Calculated properties

ScInN2 (scandium indium nitride) (R3m, no. 160), 5 GPa / GGA-PBEsol / me* 0.21 m_e
cristobalite-type BAsO4 (I-4) / r²SCAN / me* 0.65 m_e
zinc-blende BP (F-43m), +1.12% shear strain between [110] and [001] / PBE+D4 (remark: doubtful) / me* 0.31 m_e [experiment: unstrained BP (zincblende, F-43m): electron mass = 0.67 m_e (300 K)]
B2AsSb (R3m, no. 160) / GGA-PBEsol / me* 0.30 m_e
Na2HgS2 (sodium mercury sulfide) (I4/mmm, no. 139) / GGA-PBEsol / me* 0.35 m_e
Cs2AgSbCl6 double perovskite (Fm-3m), at 6 GPa / GGA-PBEsol / me* 0.35 m_e
zinc blende CdS (F-43m, no. 216), -2.25% biaxial strain in (111), no Poisson relaxation / GGA-PBEsol / me* 0.12 m_e [experiment: unstrained CdS (P63mc): electron mass = 0.2 m_e (at Γ)]
MgZnSe2 (magnesium zinc selenide) (P3m1, no. 156), -1% isotropic strain within the (0001) plane / GGA-PBE / me* 0.14 m_e
LiCuGa2Te4 (lithium copper gallium telluride) (I-4, no. 82) / DFT-LDA (remark: doubtful) / me* 0.21 m_e
Rb3KF4 (rubidium potassium fluoride) (Pm-3m, no. 221) / GGA-PBEsol / me* 0.48 m_e
half-Heusler ZrNiSn (F-43m, no. 216) / GGA-PBEsol / me* 0.52 m_e [experiment: ZrNiSn (F-43m): electron mass = 2.9 mₑ (a density-of-states mass, with all three valleys, at 17 K, by angle-resolved photoemission, on a single crystal doped with antimony)]
half-Heusler HfPtGe (F-43m), +1.6% uniaxial strain along [001] / AM05 (remark: doubtful) / me* 1.03 m_e
stishovite (SiO2), 4 GPa / GGA-PBEsol / me* 0.45 m_e [experiment: SiO2 (amorphous): electron mass = 0.5 m_e (film, tunnelling effective mass, thermally grown thin oxide, Fowler-Nordheim tunnelling)]
cubic Rb2Se / GLLB-SC / me* 0.39 m_e
zinc-blende SiGe (F-43m), +1% biaxial strain in the (001) plane, other dimensions held / GGA-PBE / me* 0.28 m_e
rock salt MgS, 10 GPa / GGA-PBE / me* 0.34 m_e
RbN3 (P4/mmm), at 12 GPa / SCAN / me* 0.56 m_e
LiF (lithium fluoride), +1% isotropic strain within the (111) plane / revPBE / me* 0.88 m_e
AlB2N3 (I-4m2, no. 119), -0.8% isotropic strain within the (001) plane / GGA-PBEsol / me* 0.43 m_e
h-ScN / BLYP / me* 0.41 m_e
alpha-CaF2, +1% isotropic strain within the (111) plane / GLLB-SC / me* 0.62 m_e
NaNCO (R3m), +0.5% biaxial strain in the (0001) plane / DFT-LDA / me* 0.64 m_e
B3 ZnO / GGA-PBE / me* 0.12 m_e [experiment: ZnO (P63mc): electron mass = 0.27 m_e (mean value)]
Sr4Se3S (Pm-3m, no. 221) / GGA-PBEsol / me* 0.37 m_e